First-principles data

Task: estimate the GGA-PBE result for NiCu$_2$Al in F$\bar{4}$3m (at 6 GPa).
Answer: average DOS within approximately ±0.2 eV of the Fermi level 0.387 states/eV per atom and mean Fermi velocity ⟨v$_F$⟩ 8.247 10⁵ m/s

Q: What does GGA-PBE give for h-scandium nitride in P6$_3$/mmc (remark: without LO-TO splitting)?
A: The highest optical phonon frequency at Γ is 497 cm^-1.
Experiment gives ScN (Fm-3m) a highest zone-centre phonon of 340.7 cm⁻¹ (film, spectroscopic ellipsometry).

Task: estimate the PBE+D3(BJ) result for Na$_2$GeSnO$_4$ in P$\bar{6}$m2.
Answer: average DOS within approximately ±0.2 eV of the Fermi level 0.036 states/eV per atom

Task: estimate the PET-OMat-S (machine-learned potential) result for TaRuCo$_2$ in P4/mmm (remark: without LO-TO splitting).
Answer: highest optical phonon frequency at Γ 233 cm^-1

Q: What does GGA-PBEsol give for AlBN2 in R3m (+0.5% uniaxial strain along [0001])?
A: The lowest ω$_{opt}$(Γ) (< 0 if imaginary) is 300.9 cm^-1, the average electronic part of the relative permittivity is 4.897, the isotropically averaged refractive index n(λ → ∞) is 2.213 and the birefringence (n$_e$ − n$_o$) is -0.005.

Q: What does HSE06@PBE give for ordered In$_{0.25}$Ga$_{0.75}$N in Amm2 (-1% biaxial strain in the (010) plane)?
A: The computed band gap E$_g$ is 1.78 eV.
When In0.25Ga0.75N (alloy, P63mc) is measured, the band gap is 2.55 eV (film, 105 nm, 295 K, optical transmission).

Task: estimate the GGA-PBEsol result for YScN$_2$ in P3m1 (+2% biaxial strain in the (0001) plane).
Answer: total energy per atom referenced to zero strain 12.72 meV atom⁻¹ and average in-plane stress (tensile positive) 7.859 GPa

Q: What does MACE-MPA-0 (machine-learned potential) give for lutetium scandate (LuScO$_3$) in C2/m?
A: The ΔE$_f$ is -3.69 eV atom⁻¹.

Q: What does GGA-PBE give for ZrTaNb$_4$N$_6$ in P3m1?
A: The density ρ is 9.162 g/cc, the nearest-neighbor distance averaged over all atoms is 2.211 Å, the lattice parameter a is 3.149 Å, the c-axis lattice parameter is 15.36 Å and the mean bond length between the Zr site and its 6 nearest neighbours is 2.279 Å.

Q: What does GGA-PBE give for ZrSi$_5$C$_6$ in P31m?
A: The volume per atom is 11.3 A^3/atom.

Task: estimate the r2SCAN meta-GGA result for ordered Sn$_{0.25}$Si$_{0.25}$Ge$_{0.5}$ in P3m1 (+2.4% uniaxial strain along [11-20]).
Answer: total energy per atom referenced to zero strain 4.915 meV atom⁻¹ and uniaxial stress (tension positive) 2.570 GPa

Task: estimate the revPBE result for PdAg$_3$ in Cmmm.
Answer: average DOS within approximately ±0.2 eV of the Fermi level 0.291 states/eV per atom and mean Fermi velocity ⟨v$_F$⟩ 9.525 10⁵ m/s

Q: What does PET-OMAD-S (machine-learned potential) give for PtAuSn8 in C222 (+2.4% biaxial strain in the (010) plane)?
A: The total energy per atom referenced to zero strain is 8.049 meV atom⁻¹ and the average in-plane stress (tensile positive) is 2.230 GPa.

Q: What does GGA-PBEsol give for ZrMoN$_2$ in P$\bar{3}$m1 (+1.5% biaxial strain in the (11-20) plane)?
A: The average DOS within approximately ±0.2 eV of the Fermi level is 0.316 states/eV per atom.

Q: What does PBE+D3(BJ) give for Mg$_2$GeSnN$_4$ in Pc (+1% biaxial strain in the (001) plane)?
A: The effective mass of electrons is 0.19 m_e.

Task: estimate the PET-OMat-S (machine-learned potential) result for cubic perovskite CaHfO3 in Pm-3m.
Answer: volume per atom 13.8 A^3/atom

Q: What does HSE03 give for a sheet of Sb2Te3 (+3% biaxial strain in its plane)?
A: The electron affinity χ is 4.66 eV.

Task: estimate the GGA-PBEsol result for zirconium disulfide (ZrS$_2$) in Pca2$_1$ (-1.5% uniaxial strain along [100]).
Answer: distance from zirconium to the furthest atom in its first coordination sphere 2.677 Å and mean strain normal to the load axis 0.547 %

Task: estimate the SevenNet-0 (machine-learned potential) result for Ca$_2$TiNbO$_6$ in P4/mmm (remark: without LO-TO splitting).
Answer: highest optical phonon frequency at Γ 632 cm^-1

Q: What does GGA-PBE give for CdZnW2O8 in P2 (+3% biaxial strain in the (100) plane, other dimensions held)?
A: The effective mass of electrons is 1.82 m_e.

Task: estimate the revTPSS result for D019 Fe$_3$Ge in P6$_3$/mmc.
Answer: computed band gap E$_g$ 0.00 eV

Q: What does rev-vdW-DF2 give for InGa$_2$P$_3$ in I$\bar{4}$m2 (-2.4% uniaxial strain along [100])?
A: The volume per atom is 22.3 A^3/atom.

Task: estimate the MACE-MPA-0 (machine-learned potential) result for EuCd2PSb in P3m1.
Answer: ΔE$_f$ -0.54 eV atom⁻¹

Q: What does MACE-MPA-0 (machine-learned potential) give for Cs$_2$AuPI$_6$ in P4/mmm?
A: The lowest ω$_{opt}$(Γ) (< 0 if imaginary) is -161.8 cm^-1.

Task: estimate the GGA-PBEsol result for HfTiC2 in P4/mmm.
Answer: single-crystal elastic constant C33 549.9 GPa, single-crystal elastic constant C44 172.8 GPa, ν$_{VRH}$ 0.204, polycrystalline P-wave velocity 7.375 km s⁻¹, aggregate shear-wave velocity V$_S$ 4.497 km s⁻¹ and Debye temperature derived from elastic moduli 661.4 K

Q: What does GGA-PBE give for ordered Si$_{0.5}$Sn$_{0.5}$ in P$\bar{6}$m2?
A: The density ρ is 4.380 g/cc, the nearest-neighbor distance averaged over all atoms is 2.503 Å, the lattice parameter a is 4.270 Å, the c-axis lattice parameter is 7.049 Å and the mean bond length between the Sn site and its 4 nearest neighbours is 2.685 Å.

Q: What does DFT-LDA give for B$_4$P$_3$N in P$\bar{4}$3m?
A: The compression modulus is 200 GPa.

Task: estimate the GGA-PBE result for Fe$_2$CoPd in P4/mmm.
Answer: average DOS within approximately ±0.2 eV of the Fermi level 0.714 states/eV per atom, mean Fermi velocity ⟨v$_F$⟩ 3.436 10⁵ m/s, spin polarization near E$_F$ -59.49 % and max. atomic spin moment m$_s$ 2.796 μ_B

Task: estimate the vdW-DF result for manganese phosphorus trisulfide (MnPS$_3$) in C2/m (+0.5% biaxial strain in the (001) plane).
Answer: max. atomic spin moment m$_s$ 4.379 μ_B
Experimentally, unstrained MnPS3 (monoclinic layered, antiferromagnetic, C2/m) has an ordered moment of 4.43 μB (for Mn, neutron powder diffraction).

Task: estimate the PET-MAD-S 1.6 (machine-learned potential) result for cobalt monoboride (CoB) in Pnma (+1.6% biaxial strain in the (001) plane).
Answer: volume per atom 7.7 A^3/atom
In experiments on unstrained CoB (Pnma), the volume is 7.86 Å³/atom (diffraction).

Task: estimate the GGA-PBE result for HfZrO4 in P-4m2 (+0.8% biaxial strain in the (110) plane).
Answer: computed band gap E$_g$ 4.28 eV

Q: What does GGA-PBEsol give for Y$_2$AlGaN$_4$ in R3m?
A: The density ρ is 5.921 g/cc, the nearest-neighbor distance averaged over all atoms is 2.233 Å, the lattice parameter a is 3.219 Å, the c-axis lattice parameter is 30.99 Å and the mean bond length between the Al site and its 6 nearest neighbours is 2.164 Å.